Simulation summary

- monoclinic Ag$_{2}$ZnSiSTe$_{3}$ (space group Cm): PET-MAD-S 1.6 (machine-learned potential) volume 27.4 A^3/atom
- monoclinic Rh$_{2}$CoNi (space group C2/m): SevenNet-l3i5 (machine-learned potential) volume 12.9 A^3/atom
- LiAlO2 (space group Pna21): MACE-MPA-0 (machine-learned potential) volume 10.5 A^3/atom; vs experimental value: LiAlO2 (P41212): volume 10.52 Å³/atom (diffraction)
- half-Heusler NbIrGe, +3% uniaxial strain along [111]: PBEsol calculated direct gap E$_{g}$,dir 0.975 eV
- alpha-PbO2-type germanium dioxide (space group Pbcn), +1.5% biaxial strain in the (001) plane, other dimensions held: HSEsol calculated band gap 3.51 eV; vs experimental value: unstrained GeO2 (rutile, P42/mnm): band gap 4.68 eV (10 K, optical absorption)
- MgZnInSn (space group P3m1): LDA electronic DOS in a window of about ±0.2 eV centered on the Fermi energy 0.411 states/eV per atom, mean carrier speed at the Fermi energy 8.676 10⁵ m/s
- orthorhombic TaTiSi$_{2}$ (space group Pmn2$_{1}$): HSE06 (remark: doubtful: it includes the strain energy of another functional's geometry) ΔH$_{f}$ -0.68 eV per atom
- cubic zinc telluride (space group F$\bar{4}$3m): evGW0@r²SCAN calculated direct gap E$_{g}$,dir 2.548 eV; vs experimental value: band gap 2.28 eV (298 K)